First-principles data

## BaCaSi4 in P-3m1
PET-OMat-S (machine-learned potential) results
atomic volume: 23.5 Å³ per atom

## AsIn3P2 in P3m1, no. 156, -0.75% equibiaxial strain in (0001)
SCAN results
atomic volume: 26.1 Å³ per atom

## AgCuIn2S2Se2 in P-4, no. 81, -0.8% equibiaxial strain in (100)
PET-MAD-S 1.6 (machine-learned potential) results
atomic volume: 24.4 Å³ per atom

## CTaW in C2/m, no. 12
MACE-MPA-0 (machine-learned potential) results
atomic volume: 13.1 Å³ per atom

## Al2CuO4 spinel
DFT-PBEsol results
atomic volume: 9.4 Å³ per atom
observed: volume 9.40 Å³/atom (diffraction)

## GaInSe2 in R3m, no. 160
PBE+D3(BJ) results
atomic volume: 26.6 Å³ per atom

## F3HgRb in Pm-3m, no. 221, +1% equibiaxial strain in (001)
DFT-PBE results
atomic volume: 20.0 Å³ per atom
observed: unstrained F3HgRb (Pm-3m): volume 17.86 Å³/atom (diffraction)

## 3R-MoSe2, -0.75% equibiaxial strain in (0001)
DFT (LDA) results
atomic volume: 19.1 Å³ per atom

## Au2S4SiZn in I-42m, no. 121, pressurized to 6 GPa
PET-OMAD-S (machine-learned potential) results
atomic volume: 18.8 Å³ per atom

## Ge3O8Zr in Pm, no. 6
SevenNet-0 (machine-learned potential) results
atomic volume: 15.2 Å³ per atom

## TaSnPt2Te8 in P2/m
AM05 results
atomic volume: 27.6 Å³ per atom

## AlGa3N4 in Cm, no. 8, Cm atomic arrangement with 29% mixed pairs
PET-MAD-S 1.6 (machine-learned potential) results
atomic volume: 11.1 Å³ per atom